When Ga2AlAs2Sb (P3m1) is calculated with PET-OMAD-S (machine-learned potential), the average volume per atom is 24.7 Å^3/atom.

We ran MS1 on SnCuNi2 (P4/mmm) and found that its average volume per atom is 12.8 Å^3/atom. As measured, SnCuNi2 (Fm-3m) has a volume of 13.05 Å³/atom (diffraction).

We ran HSE06 hybrid DFT on PbCsBr3 (P4/mbm) (ε_[001] = -3%, uniaxial) and found that its average volume per atom is 40.8 Å^3/atom. As measured, unstrained PbCsBr3 (Pnma) has a volume of 39.66 Å³/atom (293 K, diffraction).

When PtCo2 (Cmcm) (ε_[100] = -1.2%, uniaxial) is calculated with r2SCAN+rVV10, the average volume per atom is 12.3 Å^3/atom.